Simulation summary

titanium phosphide [I4_1md, tetragonal] / SOGGA11 / electronic density of states near the Fermi level (within about 0.2 eV) 0.944 states/eV per atom / mean Fermi velocity ⟨vF⟩ 1.823 10⁵ m/s / electron spin polarization in an energy window around EF 3.03 % / largest local magnetic moment (spin contribution) 0.305 μ_B
BeCd5Te6 [P3m1, trigonal], (11-20) in-plane biaxial strain of -2.4% / r2SCAN / average electron effective mass 0.12 m_e
RbMnSb [P4/nmm, tetragonal] / DD-r2SCANH / calculated min. direct gap 1.668 eV / largest local magnetic moment (spin contribution) 4.237 μ_B [expt.: ordered moment 4.22 μB (for Mn, at 9.9 K, by neutron diffraction)]
CaTcF6 [R-3, rhombohedral], (0001) in-plane biaxial strain of -2% / HLE17 (remark: doubtful: the average over energy may be far from the value at the Fermi level itself, and can even change the other way) / electronic density of states near the Fermi level (within about 0.2 eV) 2.007 states/eV per atom
L10 NiFe / LDA / volume 10.3 Å³/atom [expt.: volume 11.49 Å³/atom (diffraction)]
Sc8Fe3RuPd4 [I4/mmm, tetragonal] / PET-OMat-S (machine-learned potential) / volume 16.8 Å³/atom
Hf4Ru5Zn [P4/mmm, tetragonal] / vdW-DF3-opt2 (remark: doubtful: it includes the strain energy of another functional's geometry) / E_f -0.65 eV atom⁻¹
rock-salt indium nitride [Fm-3m, cubic], (001) in-plane biaxial strain of -2.4% / SevenNet-l3i5 (machine-learned potential) (remark: without LO-TO splitting) / top zone-centre optical mode 353 cm⁻¹ [expt.: InN (F-43m): highest zone-centre phonon 457 cm⁻¹ (film, Raman scattering)]
ordered Ta0.2Nb0.8Ru [P2/m, monoclinic], at 2.5 GPa / r2SCAN / lattice parameter along the a axis 6.922 Å / unit-cell edge length b 3.060 Å / c-axis lattice parameter 7.437 Å / ρ_calc 11.22 g/cm³ / mean distance to the closest neighbouring atom 2.634 Å / shortest Ta–neighbor distance in the first coordination shell 2.626 Å
AuSn [P21/m] / rMS-RPBEl / volume 21.7 Å³/atom [expt.: AuSn (P63/mmc): volume 22.35 Å³/atom (diffraction)]
W3Cr3C2N4 [P3m1, trigonal] / PBEsol+DMFT / maximum dynamically screened moment of a d shell in the paramagnetic state 2.755 μ_B / largest instantaneous d-electron local moment 3.013 μ_B
RhPdIn2 [P4/mmm, tetragonal], P4/mmm ordered phase, 33% dissimilar pairs / r2SCAN / ρ_calc 10.75 g/cm³ / mean distance to the closest neighbouring atom 2.796 Å
Tl2PdF3I [Amm2] / HSE06 / calculated energy gap 2.04 eV
Ca2IrO4 [I4/mmm], on the lattice of Sr2IrO4 / LAK / electronic density of states near the Fermi level (within about 0.2 eV) 0.549 states/eV per atom
MnCuZn6 [P4/mmm], +3% biaxial strain in the (001) plane / r2SCAN / electronic density of states near the Fermi level (within about 0.2 eV) 0.256 states/eV per atom / electron spin polarization in an energy window around EF -19.63 % / largest local magnetic moment (spin contribution) 3.735 μ_B
WInCl6 [F-43m] / PBEsol / electronic density of states near the Fermi level (within about 0.2 eV) 0.944 states/eV per atom
Al2SnTe [I-42d, tetragonal] / PBEsol / C13 34.19 GPa / C33 67.84 GPa / C44 29.23 GPa / Poisson's ratio from the Hill-averaged bulk and shear moduli 0.282 / polycrystalline P-wave velocity 4.286 km/s / shear sound speed (polycrystalline) 2.360 km/s
Mg4Cd4Te3SSe4 [P1], on the lattice of Mg4Pb4Te3SSe4 / PBEsol / calculated energy gap 0.76 eV
cubic potassium tantalate / vdW-DF3-opt1 / average electron effective mass 0.39 m_e [expt.: electron mass 0.5 m_e (density-of-states, degenerate n-type, Schottky barrier tunnelling)]
silver sulfide [Cmcm, orthorhombic] / r2SCAN / θD from elastic constants 145.2 K [expt.: Ag2S (α, monoclinic, P21/c): Debye temperature 70 K]
B19 TiAu [Pmma, orthorhombic], at 7.5 GPa / r2SCAN / electronic density of states near the Fermi level (within about 0.2 eV) 0.621 states/eV per atom / mean Fermi velocity ⟨vF⟩ 4.028 10⁵ m/s / electron spin polarization in an energy window around EF 32.46 % / largest local magnetic moment (spin contribution) 0.857 μ_B [expt.: TiAu (orthorhombic Pmma) at ambient pressure: ordered moment 0.15 μB (for Ti, neutron diffraction)]
Al3Cu4 [I4/mmm, tetragonal], uniaxially strained by -0.5% along [001] / r2SCAN / lattice parameter along the a axis 3.107 Å / c-axis lattice parameter 18.54 Å / ρ_calc 6.220 g/cm³ / mean distance to the closest neighbouring atom 2.515 Å / shortest Al–neighbor distance in the first coordination shell 2.498 Å / longest center-to-vertex distance in the Al coordination polyhedron 3.107 Å [expt.: unstrained Al3Cu4 (ζ): density 5.6 g/cm³]
CsCl-type strontium telluride, at 1 GPa / rMGGAC / hole effective mass (harmonic mean over directions) 0.304 m_e / median optical transition energy 5.420 eV
Rh2Pt5 [C2/m, monoclinic] / PBEsol / volume 14.6 Å³/atom